Simulation summary

r2SCAN+D3(BJ) gives ordered WS1.75Te0.25 (space group P3m1) a Voigt–Reuss–Hill shear modulus of 43.69 GPa, a modulus of elasticity (Hill average) of 105.5 GPa, a second-order elastic constant C11 of 243.1 GPa, a second-order elastic constant C12 of 52.92 GPa and a second-order elastic constant C13 of 10.15 GPa.
PET-OMat-S (machine-learned potential) predicts that YCu (space group Cmcm) (on the lattice of YAu) has a Voigt–Reuss–Hill shear modulus of 13.44 GPa, a modulus of elasticity (Hill average) of 36.34 GPa, a ν_VRH of 0.352, a longitudinal sound velocity vl (polycrystalline) of 3.344 km/s, a polycrystalline shear wave velocity of 1.597 km/s and a ΘD (elastic) of 185.3 K. In experiments on unstrained YCu (Pm-3m), the Poisson's ratio is 0.3 (from measured elastic constants). In experiments on unstrained YCu (Pnma), the Debye temperature is 260 K (calorimetric, calorimetry 2-80 K).
SevenNet-0 (machine-learned potential) predicts that YGaCl6 (space group Fm-3m) has a Voigt–Reuss–Hill shear modulus of 17.65 GPa, a modulus of elasticity (Hill average) of 45.43 GPa, a second-order elastic constant C11 of 79.20 GPa, a second-order elastic constant C12 of 13.78 GPa, a second-order elastic constant C44 of 11.37 GPa and a ν_VRH of 0.287.
GGA-PBEsol predicts that ZnIn2SnN4 (space group Pm) has a Voigt–Reuss–Hill shear modulus of 57.39 GPa, a modulus of elasticity (Hill average) of 151.1 GPa, a ν_VRH of 0.316, a longitudinal sound velocity vl (polycrystalline) of 5.634 km/s, a polycrystalline shear wave velocity of 2.920 km/s and a ΘD (elastic) of 399.2 K.
PET-OMat-S (machine-learned potential) predicts that Hf5Ti3Ta6 (space group Pm) has a Voigt–Reuss–Hill shear modulus of 33.57 GPa, a modulus of elasticity (Hill average) of 92.66 GPa, a ν_VRH of 0.380, a longitudinal sound velocity vl (polycrystalline) of 3.667 km/s, a polycrystalline shear wave velocity of 1.612 km/s and a ΘD (elastic) of 201.4 K.
PET-MAD-S 1.6 (machine-learned potential) predicts that Mg4Hf4Cu3AgCd4 (space group P-43m) has a Voigt–Reuss–Hill shear modulus of 38.68 GPa, a modulus of elasticity (Hill average) of 102.4 GPa, a second-order elastic constant C11 of 124.9 GPa, a second-order elastic constant C12 of 83.05 GPa, a second-order elastic constant C44 of 58.29 GPa and a ν_VRH of 0.324.
PET-OMat-S (machine-learned potential) predicts that Co5Fe3 (space group Pmmm) has a Voigt–Reuss–Hill shear modulus of 56.35 GPa, a modulus of elasticity (Hill average) of 152.5 GPa, a ν_VRH of 0.353, a longitudinal sound velocity vl (polycrystalline) of 5.416 km/s, a polycrystalline shear wave velocity of 2.581 km/s and a ΘD (elastic) of 384.7 K.
MACE-MPA-0+D3(BJ) (machine-learned potential) predicts that Y2S2Se (space group C2/m) has a Voigt–Reuss–Hill shear modulus of 26.12 GPa, a modulus of elasticity (Hill average) of 65.74 GPa, an ω_max(Γ) of the simulation cell of 289.2 1/cm, a relative energy vs. Immm ordering of 11.54 meV atom⁻¹, a ν_VRH of 0.258 and a longitudinal sound velocity vl (polycrystalline) of 4.429 km/s.